1. rock-salt NiO, +1.5% (001) biaxial strain: rev-vdW-DF2 (remark: not the ground state) volume 9.1 Å³ per atom [measured: unstrained NiO (Fm-3m): volume 9.11 Å³/atom (diffraction)]
2. Ag3Hg [Pm-3m]: r²SCAN+rVV10 volume 18.0 Å³ per atom
3. FeNi5 [P-3m1]: EAM (force field) volume 10.8 Å³ per atom
4. K2MgPtF6 [I4/mmm], at 5 GPa: PET-OMat-S (machine-learned potential) volume 14.7 Å³ per atom
5. CSi3 [No. 5]: PET-MAD-S 1.6 (machine-learned potential) volume 14.8 Å³ per atom
6. Sc2InGaO6 [R3], R3 order with 23% unlike pairs: PBE volume 11.8 Å³ per atom
7. ordered Ba0.5Ca0.5Mg2As2 [No. 10]: PET-OMat-S (machine-learned potential) volume 25.8 Å³ per atom
8. Ge2As2Te5 [No. 164]: rev-vdW-DF2 volume 27.6 Å³ per atom
9. PdPt3SiGe3 [No. 6], +0.8% (010) biaxial strain: PBEsol volume 15.9 Å³ per atom
10. La2ScGaO6 [No. 225], at 10 GPa: PBEsol volume 11.7 Å³ per atom
11. rock-salt NaF [Fm-3m]: r2SCAN volume 12.0 Å³ per atom [measured: volume 12.44 Å³/atom (303 K, diffraction)]
12. Ni3Cu3Sn2 [No. 25]: LDA volume 12.7 Å³ per atom
13. Zr2PdNi [P4/mmm]: PBE volume 17.8 Å³ per atom
14. In3GaSe4 [P3m1]: PBE+D3(BJ) volume 28.2 Å³ per atom
15. LaLuO3 [Pnma]: PBEsol volume 14.4 Å³ per atom
16. hcp Pt: PBE volume 15.7 Å³ per atom [measured: Pt (Fm-3m): volume 15.09 Å³/atom (diffraction)]
17. ordered Mg0.5Zn0.5S [No. 8], +1.2% (001) biaxial strain: r2SCAN volume 21.4 Å³ per atom
18. delta′-NbN [P63/mmc], +2% uniaxial strain along [0001]: PBE volume 10.8 Å³ per atom [measured: unstrained NbN (P63/mmc): volume 10.55 Å³/atom (diffraction)]
19. Ga2Al3P3As2 [Cm], -1.5% biaxial strain in the (100) plane: SevenNet-0 (machine-learned potential) volume 21.4 Å³ per atom
20. Ti3MoSi2C6 [No. 5]: PBEsol volume 12.0 Å³ per atom
21. CuAu-I-type MnPt, +3% (001) biaxial strain: PBEsol (remark: doubtful: the run may have ended in a false, metastable or unconverged electronic or spin state) volume 14.3 Å³ per atom [measured: unstrained MnPt (P4/mmm): volume 13.79 Å³/atom (diffraction)]
22. InCuSc2O4 [No. 187]: PBE volume 13.9 Å³ per atom
23. Mo3SiC4 [P-43m]: PET-OMat-S (machine-learned potential) volume 12.3 Å³ per atom
24. La2O3 [P6/mmm], started as P-62m: PBEsol volume 22.4 Å³ per atom [measured: La2O3 (Ia-3): volume 18.62 Å³/atom (diffraction)]